L10 CoPt (P4/mmm, no. 123), -2.4% uniaxial strain along [110] by GGA-PBEsol => magnetic moment per atom 1.10 Bohr magnetons per atom [experiment: unstrained CoPt (P4/mmm): net moment = 1.2 μB/atom]
GaAlS2Se (Cm, no. 8) by SG4 => cell volume per atom 22.3 Å^3/atom
Zn4RhCu (I4/mmm, no. 139) by MACE-MPA-0 (machine-learned potential) (remark: without LO-TO splitting) => ω_max(Γ) 270 1/cm
InGa3Te10 (Cm, no. 8) by rVV10 => cell volume per atom 34.1 Å^3/atom
Co4P4SeS3 (R3, no. 146) by LDA+U => theoretical band gap 1.05 eV
Ga3AlSbN3 (Pm, no. 6) by GGA-PBEsol => cell volume per atom 15.6 Å^3/atom
YInSc2Te2 (P4mm, no. 99) by HISS+SOC => cell volume per atom 26.5 Å^3/atom
ZrNi2Si2 (I4/mmm, no. 139), +1.5% uniaxial strain along [001] by r2SCAN+rVV10 => DOS within ~0.2 eV of EF 0.573 states/eV per atom, strain-induced change in total energy 1.766 meV per atom, uniaxial stress σ (positive in tension) 2.731 GPa